Simulation summary

Q: What does DFT (r2SCAN) give for Ca$_{2}$MgO$_{3}$ (Immm, orthorhombic) (at 3 GPa)?
A: The static dielectric constant ε$_{0}$ is 36.

Q: What does DFT (r2SCAN) give for Ca$_{2}$NI (P6$_{3}$/mmc, hexagonal) (at 1.5 GPa)?
A: The static dielectric constant ε$_{0}$ is 13.

Q: What does DFT (PBEsol) give for CsLi$_{2}$SeCl (I4mm, tetragonal)?
A: The static dielectric constant ε$_{0}$ is 9.

Q: What does DFT (r2SCAN) give for Ruddlesden–Popper Sr$_{3}$Ti$_{2}$O$_{7}$?
A: The static dielectric constant ε$_{0}$ is 129.
As measured, Sr3Ti2O7 (I4/mmm) has a static permittivity of 57.9 (Ruddlesden-Popper n=2, ceramic, 300 K, dielectric measurement).